{"compound": "BiSeBr", "space_group": "#11", "method": "r2SCAN+D3(BJ)-ATM", "calculated smallest direct gap [eV]": 1.866, "experimental value": "BiSeBr (Pnma): smallest direct gap = 1.54 eV (film, room-temperature photoluminescence peak)"}
{"compound": "Hg2SeS", "space_group": "#12", "method": "TASK", "calculated smallest direct gap [eV]": 0.982}
{"compound": "AgPbAlTe3", "space_group": "#8", "system": "in the unit cell of AgCdAlTe3", "method": "r2SCAN0", "calculated smallest direct gap [eV]": 2.378}
{"compound": "Ga5AlN6", "space_group": "P3m1", "method": "DFT-LDA", "calculated smallest direct gap [eV]": 2.182}
{"compound": "InAlN2", "space_group": "R-3m", "method": "DD-PBE0", "calculated smallest direct gap [eV]": 3.381, "experimental value": "Al0.5In0.5N (alloy, wurtzite, P63mc): optical gap = 2.56 eV (film, sputtered on sapphire, degenerate n-type 10^20-10^21 cm-3, Burstein-Moss shifted)"}
{"compound": "LaHfNbO6", "space_group": "P-31c", "method": "HSE", "calculated smallest direct gap [eV]": 5.391}
{"compound": "ThO2", "space_group": "Fm-3m", "system": "at 6 GPa", "method": "GGA-PBEsol", "calculated smallest direct gap [eV]": 4.530, "experimental value": "ThO2 (fluorite (cubic), Fm-3m) at ambient pressure: band gap = 5.4 eV (single crystal, spectroscopic ellipsometry)"}
{"compound": "GeO2", "space_group": "#46", "system": "[100] axis strained uniaxially by -1%", "method": "HSE", "calculated smallest direct gap [eV]": 5.850, "experimental value": "unstrained GeO2 (rutile, P42/mnm): band gap = 4.68 eV (10 K, optical absorption)"}
{"compound": "Li2SrPbBi2", "space_group": "#164", "method": "HSE", "calculated smallest direct gap [eV]": 0.625, "median energy of the optical transitions [eV]": 2.012}
{"compound": "Sn7Se2Te5", "space_group": "C2/m", "system": "on the lattice of Pb7Se2Te5", "method": "HSE", "calculated smallest direct gap [eV]": 0.259}
{"compound": "Na2BaSrSb2", "space_group": "#115", "method": "DD-r2SCANH", "calculated smallest direct gap [eV]": 2.516}
{"compound": "fergusonite LaNbO4", "space_group": "#15", "method": "HISS", "calculated smallest direct gap [eV]": 6.160, "experimental value": "band gap = 4.35 eV (monoclinic fergusonite, powder, UV-vis diffuse reflectance)"}
{"compound": "AlSbO4", "space_group": "P2/c", "system": "on the lattice of AlVO4", "method": "HSE", "calculated smallest direct gap [eV]": 5.425}
{"compound": "La2O3", "space_group": "#167", "method": "HSE", "calculated smallest direct gap [eV]": 5.552, "experimental value": "La2O3 (C-form, Ia-3): optical gap = 5.6 eV (film, onset of strong absorption, UV absorption edge)"}
{"compound": "Mg3HgO4", "space_group": "#215", "method": "GGA-PBEsol", "calculated smallest direct gap [eV]": 1.261}
{"compound": "Ca2ZnO3", "space_group": "#36", "method": "PBE0", "calculated smallest direct gap [eV]": 4.967}